Calculated properties

Compound, Symmetry, Case, Method, Remark, Result, measured
rutile TiO2/SiO2 (110) superlattice, -, "2 and 2 cation planes in turn, stress-free, space group Pma2, the ideal rutile cell's axes a ≤ b", PBEsol, not checked against measurements, "cell parameter a 4.425 angstrom; b lattice parameter 4.425 angstrom; c-axis length 2.806 angstrom; unit-cell volume per formula unit (V/Z) 27.47 Å³; max(abs(α − 90°), abs(β − 90°), abs(γ − 90°)) 0.3 degrees", -
rock-salt Al0.67Sc0.33N with 6.25% of the cations replaced by Mg and 2.08% of the N atoms removed for charge neutrality, -, "zero pressure, one Al29Sc16Mg3N47 SQS", r2SCAN, not checked against measurements, unit-cell parameter a 4.241 angstrom, -
rock-salt MgO with 8 Ca for Mg in 16 formula units, -, "one quasi-random cell, stress-free, space group P1, pseudocubic axes a ≤ b ≤ c", PBEsol, not checked against measurements, "cell parameter a 4.517 angstrom; b lattice parameter 4.519 angstrom; c-axis length 4.519 angstrom; unit-cell volume per formula unit (V/Z) 23.06 Å³; max(abs(α − 90°), abs(β − 90°), abs(γ − 90°)) 0.2 degrees", -
Hf0.25Zr0.75O2 (polar orthorhombic Pca2₁) doped with Ba on 6.25% of the cation sublattice and charge-balanced by vacancies on 3.12% of O sites, -, "zero pressure, one Zr23Hf7Ba2O62 SQS", LDA, not checked against measurements, unit-cell parameter a 5.248 angstrom; unit-cell parameter b 5.001 angstrom; unit-cell parameter c 5.080 angstrom, -
LaRh3B2, P6/mmm, -, r2SCAN, -, a-axis lattice constant 5.489 angstrom; c-axis length 3.136 angstrom, "a = 5.483, c = 3.141 Å (diffraction)"
Sr5Ti4O13 member of the Ruddlesden-Popper homologous series, -, "(001) film at +3% biaxial strain, space group Cmc21, the ideal Ruddlesden-Popper cell's axes a ≤ b", LDA, not checked against measurements, cell parameter a 3.963 angstrom; b lattice parameter 3.963 angstrom; c-axis length 34.694 angstrom; unit-cell volume per formula unit (V/Z) 272.49 Å³; mean bridging-anion bond angle between neighbouring octahedra 169.2 degrees, -
polar orthorhombic (Pca21) HfO2, -, "(011)-oriented film, -3% biaxial strain", r2SCAN+rVV10, not checked against measurements, unit-cell parameter a 5.074 angstrom; unit-cell parameter b 5.030 angstrom; unit-cell parameter c 5.031 angstrom, -
ZrO2 (polar orthorhombic Pca2₁) doped with La on 6.25% of the cation sublattice and charge-balanced by vacancies on 1.56% of O sites, -, "zero pressure, one Zr30La2O63 SQS", PBEsol, not checked against measurements, unit-cell parameter a 5.284 angstrom; unit-cell parameter b 5.076 angstrom; unit-cell parameter c 5.116 angstrom, -
In-doped wurtzite AlN with In on 8.33% of cation sites, -, "(0001) film, -1% epitaxial strain, one Al44In4N48 SQS supercell", r2SCAN+rVV10, not checked against measurements, unit-cell parameter a 3.107 angstrom; unit-cell parameter c 5.065 angstrom, -
perovskite-phase BaZrO3, -, "(110) film at -2% biaxial strain, space group Imma, pseudocubic axes a ≤ b", LDA, not checked against measurements, "cell parameter a 4.139 angstrom; b lattice parameter 4.139 angstrom; c-axis length 4.063 angstrom; unit-cell volume per formula unit (V/Z) 69.57 Å³; mean bridging-anion bond angle between neighbouring octahedra 167.5 degrees; max(abs(α − 90°), abs(β − 90°), abs(γ − 90°)) 2.1 degrees", -
layered hexagonal (held flat) ZnO with Mg on 16.7% of the cation sites, -, "clamped to the wurtzite phase's (0001) plane at +2% biaxial strain, one quasi-random Zn40Mg8O48 cell", r2SCAN, not checked against measurements, unit-cell parameter a 3.306 angstrom; unit-cell parameter c 4.652 angstrom, -
rutile TiO2 with 1 Ta for Ti and 1 N for O in 16 formula units, -, "lowest arrangement found, stress-free, space group Cm, the ideal rutile cell's axes a ≤ b", PBEsol, not checked against measurements, "cell parameter a 4.607 angstrom; b lattice parameter 4.607 angstrom; c-axis length 2.953 angstrom; unit-cell volume per formula unit (V/Z) 31.34 Å³; max(abs(α − 90°), abs(β − 90°), abs(γ − 90°)) 0.2 degrees", -